First-principles data

According to DFT-PBE, NbC in P-6m2 (remark: without LO-TO splitting) has a highest zone-center phonon frequency of 480 cm⁻¹. In experiments on NbC (Fm-3m), the zone-centre TO phonon is 17 THz (zone-centre optical mode, TO and LO not distinguished).
At the DFT-PBEsol level, Sc3GaAlN5 in Cm shows a volume of 10.3 Å³ per atom.
According to DFT-PBEsol, SnCdTe2 in R-3m (+2.25% shear strain between [0001] and [11-20]) has a density of states within about 0.2 eV of the Fermi level of 0.273 states/eV per atom, a mean Fermi velocity of 6.540 10⁵ m/s, an energy relative to the unstrained cell of 1.195 meV/atom and a shear stress of 0.590 GPa.
At the DFT-PBEsol level, ScGaAl2N4 in P-42m shows a static dielectric constant of 10.4.
At the DFT (LDA) level, PbCdSeTe in R3m shows a volume of 26.8 Å³ per atom.
According to DFT-HSE06, Sr6SnGeO2 in Pmma (Pmma order with 33% unlike pairs) (remark: doubtful: it includes the strain energy of another functional's geometry) has an energy relative to the Imm2 order of 1.406 meV/atom.
According to DFT-PBE, SnGeSi10 in Cm (-2.4% biaxial strain in the (010) plane) has an energy relative to the unstrained cell of 15.07 meV/atom and a mean in-plane stress, positive in tension of -4.612 GPa.
According to DFT-PBEsol, AlMn in Pm-3m has a density of 5.494 g/cm³, a mean distance to the nearest neighbour of 2.524 Å, a lattice constant a of 2.915 Å and a mean distance from the Al site to its 8 nearest neighbours of 2.524 Å. Measurements on it find a = 2.98 Å (CsCl type). Measurements on AlMn (τ (L1_0), P4/mmm) find a density of 5.2 g/cm³.
At the DFT (LDA) level, Ru6Ge2Si in P-6 (-0.5% biaxial strain in the (0001) plane) shows a volume of 13.6 Å³ per atom.
According to MACE-MPA-0 (machine-learned potential), CoAg in P-6m2 (remark: without LO-TO splitting) has a highest zone-center phonon frequency of 189 cm⁻¹.
At the DFT-PBE level, Nb2WVO8 in C2/m (-0.8% biaxial strain in the (100) plane) (remark: not the ground state) shows a volume of 11.4 Å³ per atom.
At the MACE-MPA-0 (machine-learned potential) level, wurtzite HgTe in P6_3mc (on the lattice of CdTe) (remark: without LO-TO splitting) shows a highest zone-center phonon frequency of 122 cm⁻¹. As measured, HgTe (zinc blende, F-43m) has a highest zone-centre phonon of 116 cm⁻¹ (film, 1.5 K, resonant Raman scattering).
At the PET-OMAD-S (machine-learned potential) level, TaNbC in P3m1 shows a bulk modulus of 210 GPa.
According to DFT (LDA), Cs2ScTlCl6 in Fm-3m (-0.8% biaxial strain in the (001) plane) has a hole mass (harmonic mean over directions) of 0.575 m_e, an energy relative to the unstrained cell of 0.893 meV/atom and a mean in-plane stress, positive in tension of -0.598 GPa.
According to DFT-PBEsol, TiYSc2O6 in P4/mmm has a net magnetic moment of 0.10 μB per atom.
According to PET-OMat-S+D3(BJ) (machine-learned potential), InGaS2 in P6_3mc (on the lattice of InGaSe2) has a lowest optical phonon at the zone centre (negative if imaginary) of 13.91 cm⁻¹.
According to DFT-PBEsol, MoTl6 in Fm-3m has a volume of 25.9 Å³ per atom.
At the DFT-PBE level, Sn2SSe in Imma shows a volume of 26.4 Å³ per atom.
According to PBE+U, Na2ScFeF7 in Imma has a volume of 14.2 Å³ per atom.
According to PET-OMAD-S (machine-learned potential), HfTi3Si8 in Pmm2 has a volume of 14.4 Å³ per atom.
According to DFT-HSE06, a 2D slab of HfTiTe6 (remark: doubtful: this k-mesh is coarse for a metal) has a work function of 5.31 eV.
At the DFT-PBE level, HfTiSi2O8 in I-4m2 (-1.2% biaxial strain in the (001) plane) shows a strain normal to the (001) plane of 0.898 %.
According to DFT-PBE, CeNiSi2 in Cmcm has a density of 6.233 g/cm³, a mean distance to the nearest neighbour of 2.501 Å, a lattice constant a of 4.109 Å, a lattice constant b of 16.30 Å, a lattice constant c of 4.056 Å and a mean distance from the Ce site to its 15 nearest neighbours of 3.137 Å. Experimentally, it has a density of 6.12 g/cm³ (CeNiSi2 type, X-ray density, X-ray diffraction).
According to rigid-ion Morse (force field), GeSiO4 in P321 (at 9 GPa) has a volume of 15.2 Å³ per atom.
According to DFT-r2SCAN, HfTiO4 in P2_12_12 has a calculated band gap of 3.14 eV. Measurements on HfTiO4 (orthorhombic, Pbcn) find an optical gap of 3.42 eV (film, as deposited, indirect allowed transition, XPS Hf:Ti 0.48:0.52, optical absorption).
At the PBE0 level, CdMn3Se4 in P3m1 shows a largest spin moment on one atom of 4.543 μB.
At the PW91 level, Ge5Si3 in P3m1 (-0.5% uniaxial strain along [11-20]) shows a volume of 22.5 Å³ per atom.
According to GLLB-SC, SnSSe in Cm (+1.6% biaxial strain in the (001) plane) has a calculated band gap of 1.34 eV. As measured, SnSSe (alloy, P-3m1) has a band gap of 1.59 eV (nanostructure, diffuse reflectance).
According to HSE06@PBE, Lu2Ge2O5 in P-3m1 (at 4.5 GPa) has a calculated band gap of 1.48 eV.
At the SevenNet-0 (machine-learned potential) level, CaYPS in P4/mmm (on the lattice of CaYAsS) shows a bulk modulus of 56 GPa.
According to DFT-r2SCAN, Pb4Zr2Sb2O13 in Imm2 (-1.2% uniaxial strain along [100]) has a lattice constant a of 7.454 Å, a lattice constant b of 7.596 Å, a lattice constant c of 10.75 Å, a density of 7.983 g/cm³, a mean distance to the nearest neighbour of 2.076 Å and a shortest distance from O to its first shell of neighbours of 1.970 Å.
At the PET-OMat-S+D3(BJ) (machine-learned potential) level, wurtzite ZnTe (-1% uniaxial strain along [0001]) (remark: without LO-TO splitting) shows a highest zone-center phonon frequency of 189 cm⁻¹. When unstrained ZnTe (zinc blende, F-43m) is measured, the highest zone-centre phonon is 177 cm⁻¹ (single crystal, 300 K, off-resonance Raman).